Within r²SCAN, LaNiPtGa in R3m, #160 is found to have an atomic volume of 19.7 Å^3/atom.
Within PBEsol, CdHg5Se2Te4 in Cm, #8 (at 1 GPa) is found to have an atomic volume of 31.8 Å^3/atom.
Within PBEsol, B3Al2P4As in R3m, #160 is found to have an atomic volume of 15.1 Å^3/atom.
BaSrSeSO8 in P3m1, #156 (+0.5% biaxial strain in the (10-10) plane) was studied in PBEsol, where its atomic volume equals 17.7 Å^3/atom.
Ca3PtO4 in I4/mmm, #139 was studied in HSE06, where its atomic volume equals 13.7 Å^3/atom.
Within r²SCAN, Zr4CN3 in P-3m1 is found to have an atomic volume of 12.3 Å^3/atom.
Within r²SCAN, CrAu4 in C2/m, #12 is found to have an atomic volume of 17.1 Å^3/atom.
ScCdNi4 in F-43m, #216 was studied in PBEsol, where its atomic volume equals 13.0 Å^3/atom.
Sc2O2S in C2/c, #15 was studied in SevenNet-l3i5 (machine-learned potential), where its atomic volume equals 14.2 Å^3/atom. As measured, Sc2O2S (P63/mmc) has a volume of 13.43 Å³/atom (diffraction).
Within rVV10, AsPO2F2 in P1 is found to have an atomic volume of 15.6 Å^3/atom.
Zr6GaGe in P-6m2, #187 was studied in N12, where its atomic volume equals 20.0 Å^3/atom.
BeCdO2 in I-42d, #122 (at 4.5 GPa) was studied in SOGGA, where its atomic volume equals 10.0 Å^3/atom.